Calculated properties

- Ir₂VTe₄Se₂ (Cm): PBEsol atomic volume 22 Å3/atom
- Ta2V2CrRh (Pm): PET-OMat-S (machine-learned potential) atomic volume 15 Å3/atom
- Sc3InGa2Al4N10 (C2): PET-MAD-S 1.6 (machine-learned potential) atomic volume 12 Å3/atom
- Cd3SSe2 (P63mc): PET-OMAD-S (machine-learned potential) atomic volume 27 Å3/atom
- GaCo₃ (I4/mmm): r2SCAN atomic volume 12 Å3/atom
- Al₂O₃ (C2/c): r2SCAN+D3(BJ)-ATM atomic volume 11 Å3/atom [measured: Al2O3 (R-3c): volume 8.50 Å³/atom (diffraction)]
- RbTeS2 (P1): HSE06 atomic volume 35 Å3/atom
- CoFe₆Ge (C2/m): PBEsol atomic volume 11 Å3/atom